Fr3CuAg2Bi2 (C2/m), C2/m order with 33% unlike pairs | PBEsol | V/N 37.5 Å3/atom
In2AlSb3 (I4/mmm) | r2SCAN | V/N 26.7 Å3/atom
TiMoRu2 (P4/mmm) | WC | V/N 14.4 Å3/atom
Sr2Mo3O8 (C2/m) | r2SCAN | V/N 13.3 Å3/atom
Ge2As2Te5 (P-3m1), +1.5% uniaxial strain along [0001] | rev-vdW-DF2 | V/N 27.9 Å3/atom
Co2Ag (I4/mmm) | PBEsol | V/N 12.6 Å3/atom
In2B2PSb3 (P-4m2) | r2SCAN | V/N 23.8 Å3/atom
ScTi2N3 (P-3m1) | HSE03 | V/N 9.9 Å3/atom
Sc4CSeS2 (P-1), +1.2% biaxial strain in the (001) plane | PBEsol | V/N 16.8 Å3/atom
HfPd8 (I4/mmm) | PET-OMat-S (machine-learned potential) | V/N 15.7 Å3/atom
Ca5Ir3S12 (P-62m) | HSE06 | V/N 20.2 Å3/atom
SrCa3Ge4O12 (Pm) | PBEsol | V/N 10.6 Å3/atom
Zr2Ti2Fe2As3 (Imm2) | PBEsol | V/N 15.2 Å3/atom
NaCu2VS4 (P-42m) | PBEsol | V/N 24.1 Å3/atom
MnCuCo4Sn2 (P4/mmm) | PET-OMat-S (machine-learned potential) | V/N 13.4 Å3/atom
VMoCo8 (P4/m) | r2SCAN (remark: doubtful) | V/N 11.5 Å3/atom
Eu2PBr (R-3m) | SevenNet-0 (machine-learned potential) | V/N 29.6 Å3/atom [measured: volume = 30.39 Å³/atom (diffraction)]
Cd6Zn4Se2TeS7 (Pm) | Stillinger-Weber (force field) | V/N 24.0 Å3/atom
Nb10Mo (C2/m), at 2 GPa | PET-OMat-S (machine-learned potential) | V/N 17.8 Å3/atom
PuIn (P4/mmm) | SevenNet-0 (machine-learned potential) | V/N 25.6 Å3/atom
IrCu2Te6 (P-31m) | PBEsol | V/N 23.2 Å3/atom
AgAuZnSiS4 (I-4) | HSE06 | V/N 20.8 Å3/atom
Ga2B2N3As (R3m) | PBEsol | V/N 10.6 Å3/atom
C2H6N10S2 (P-1), at 3 GPa | r²SCAN+D3(BJ)-ATM | V/N 9.4 Å3/atom
TaSn3SSe7 (P3m1) | r²SCAN+D3(BJ) | V/N 24.8 Å3/atom
fergusonite LuNbO4 (C2/c), -2% uniaxial strain along [010] | MACE-MPA-0+D3(BJ) (machine-learned potential) | V/N 11.8 Å3/atom
SrIrFe (Imma) | PBEsol | V/N 17.9 Å3/atom
CS2 (Cmce), at 0.5 GPa | rVV10 | V/N 23.6 Å3/atom
LaB4C4 (P-6m2) | MS1 | V/N 13.0 Å3/atom
SrCaZr2O6 (Pmn21) | r2SCAN | V/N 13.5 Å3/atom
Se2S (P1) | r²SCAN+rVV10 | V/N 29.4 Å3/atom
Fe3C (P6322), -2.25% biaxial strain in the (0001) plane | PBEsol | V/N 9.4 Å3/atom [measured: unstrained Fe3C (Pnma): volume = 9.71 Å³/atom (diffraction)]